First-principles data

With LDA, we obtain for rhombohedral O8Sr3V2 (space group R-3m, no. 166) (biaxial ε∥ = -1.2%, (0001) plane) a calculated Eg^dir of 3.784 eV. Experimentally, unstrained O8Sr3V2 (R-3m) has a band gap of 3.75 eV (powder, UV-vis diffuse reflectance).
Calculations on RbRhO2 (space group R-3m) with B1WC yield a calculated Eg^dir of 3.348 eV.
With HSE06, we obtain for cubic Ba2HfO6Zr (space group Fm-3m, no. 225) (P = 5 GPa) a calculated Eg^dir of 4.984 eV.
Calculations on trigonal Be2Cd2S3Se (space group P3m1, no. 156) with GW (G₀W₀@r2SCAN) yield a calculated Eg^dir of 2.298 eV.
Calculations on monoclinic GaInSTe2 (space group Cc, no. 9) (-1.5% (001) biaxial strain, out-of-plane dimension fixed) with evGW@r2SCAN yield a calculated Eg^dir of 2.526 eV.
Calculations on LiMgN (space group Pnma) with TASK yield a calculated Eg^dir of 3.606 eV. As measured, LiMgN (alloy, Fm-3m) has a band gap of 3.3 eV.
With mBJ, we obtain for rhombohedral GaInO4Zn (space group R3m, no. 160) a calculated Eg^dir of 2.876 eV. Experimentally, GaInO4Zn (R-3m) has a band gap of 3.27 eV (powder, optical gap).
With MN12-SX, we obtain for MgHgSe2 (space group P3m1) a calculated Eg^dir of 0.947 eV.